{"compound": "tetragonal Y2GeMoS8", "space_group": "I-4m2", "method": "PET-OMat-S (machine-learned potential)", "formation energy [eV per atom]": -1.01}
{"compound": "orthorhombic lithium niobate", "space_group": "Pna2_1", "method": "DFT-r2SCAN", "remark": "doubtful: it includes the strain energy of another functional's geometry", "formation energy [eV per atom]": -2.68, "experiment": "LiNbO3 (R3c): formation enthalpy -1338 kJ/mol"}
{"compound": "rhombohedral ordered Ba2AsCl0.2Br0.8", "space_group": "R-3m", "method": "DFT-PBEsol", "formation energy [eV per atom]": -1.68}
{"compound": "tetragonal La2CuS4", "space_group": "I4/mmm", "method": "DFT-PBEsol", "formation energy [eV per atom]": -1.61}
{"compound": "hexagonal Ti3NbAl2C2", "space_group": "P-6m2", "method": "SevenNet-l3i5 (machine-learned potential)", "formation energy [eV per atom]": -0.73}
{"compound": "trigonal SnMoS2Se2", "space_group": "P3m1", "method": "rev-vdW-DF2", "formation energy [eV per atom]": -0.40}
{"compound": "tetragonal ordered Si0.5Ge0.5O2", "space_group": "P-4m2", "method": "DFT-r2SCAN", "remark": "doubtful: it includes the strain energy of another functional's geometry", "formation energy [eV per atom]": -2.19}
{"compound": "SnSi4C", "space_group": "Cm", "method": "MACE-MPA-0 (machine-learned potential)", "formation energy [eV per atom]": 0.34}
{"compound": "Sr2HfZrO6", "space_group": "I4/m", "method": "DFT-r2SCAN", "remark": "doubtful: it includes the strain energy of another functional's geometry", "formation energy [eV per atom]": -3.69}
{"compound": "trigonal CrMnSeTe", "space_group": "P3m1", "method": "DFT (LDA)", "remark": "doubtful: it includes the strain energy of another functional's geometry", "formation energy [eV per atom]": 0.16}
{"compound": "hexagonal Pd6GeSi2", "space_group": "P-6", "method": "DFT-PBEsol", "formation energy [eV per atom]": -0.66}
{"compound": "trigonal Cd4Zn2S3Se3", "space_group": "P3m1", "method": "PBE+D3", "remark": "doubtful: it includes the strain energy of another functional's geometry", "formation energy [eV per atom]": -0.66}
{"compound": "β-silicon nitride", "space_group": "P6_3/m", "method": "DFT-PBE", "remark": "doubtful: it includes the strain energy of another functional's geometry", "formation energy [eV per atom]": -1.00, "experiment": "formation enthalpy -1.226 eV/atom (powder, 298.15 K, fluorine combustion calorimetry)"}
{"compound": "orthorhombic HfTeO4", "space_group": "Cmmm", "method": "DFT-PBEsol", "formation energy [eV per atom]": -2.25}
{"compound": "cubic CrHg6", "space_group": "Fm-3m", "method": "DFT-PBEsol", "formation energy [eV per atom]": 0.20}
{"compound": "monoclinic Hf3CN2", "space_group": "C2/m", "method": "WC", "remark": "doubtful: it includes the strain energy of another functional's geometry", "formation energy [eV per atom]": -1.68}